Simulation summary

Crystal & Symmetry & Case & Method & Remark & Volume [Å³ per atom] & experiment \\
\hline
AuAg2In3 & Amm2 & uniaxial [100] strain of -2% & SevenNet-0 (machine-learned potential) & doubtful: it relaxed to a cell whose proportions differ from the given one's by over 8% & 22 & - \\
Si2GeSn & P-4m2 & -1.6% uniaxial strain along [110] & PET-OMAD-S (machine-learned potential) & - & 24 & - \\
ordered Zn0.25Cd0.75S & Cm & uniaxial [001] strain of +3% & Stillinger-Weber (force field) & - & 24 & - \\
MgAl4SnN6 & Cm & - & PET-OMAD-S (machine-learned potential) & - & 12 & - \\
In3PAs2 & P3m1 & - & PBEsol & - & 27 & - \\
ordered Mg0.5Zn0.5O & P3m1 & +1% (0001) biaxial strain & PBEsol & - & 12 & - \\
VSnTiSe6 & P3m1 & - & rev-vdW-DF2 & - & 23 & - \\
Rb2TaNbO6 & Pmm2 & - & r2SCAN & - & 14 & - \\
ordered K0.5Na0.5H2N & Pm & 3 GPa & PET-OMat-S (machine-learned potential) & - & 11 & - \\
CaHfPd4P4 & C2/m & -2% uniaxial strain along [010] & PBE & doubtful: the cell's symmetry or starting geometry may have kept it from a lower structure & 16 & - \\
NaAlTe2 & I4/mcm & - & PET-OMAD-S (machine-learned potential) & - & 28 & - \\
Fe7CoMnNi5 & P4mm & - & PBEsol & doubtful & 11 & - \\
ZrPt7Si5Ge3 & Pm & - & PBEsol & - & 16 & - \\
SrPbTi2O6 & I-42m & - & r2SCAN & - & 12 & - \\
Ga2AlN3 & P3m1 & -1.6% biaxial strain in the (10-10) plane & PET-MAD-S 1.6 (machine-learned potential) & - & 11 & - \\
PbCdS2 & R-3m & - & AM05 & - & 23 & - \\
Sc2GaAl3N6 & Cm & uniaxial [100] strain of +0.5% & PBEsol & - & 10 & - \\
chalcopyrite copper indium diselenide & I-42d & - & PET-MAD-S 1.6 (machine-learned potential) & - & 25 & volume 24.26 Å³/atom (diffraction) \\
HfZrTi2Si4 & Pm & +1.5% uniaxial strain along [001] & PBE & - & 16 & - \\
MgZnAl4O8 & F-43m & - & CHGNet 0.3.0 (machine-learned potential) & - & 10 & - \\
Ta3VO10 & Pm & +1.5% (001) biaxial strain & PET-MAD-S 1.6 (machine-learned potential) & - & 14 & - \\
ScYO3 & P6_3/mmc & - & PBE & - & 14 & - \\
ordered Sn0.25Si0.25Ge0.5 & P3m1 & uniaxial [11-20] strain of +1.5% & PET-OMat-S (machine-learned potential) & - & 26 & - \\
MnNiF4 & Cmmm & -1% biaxial strain in the (001) plane & PBEsol & - & 12 & - \\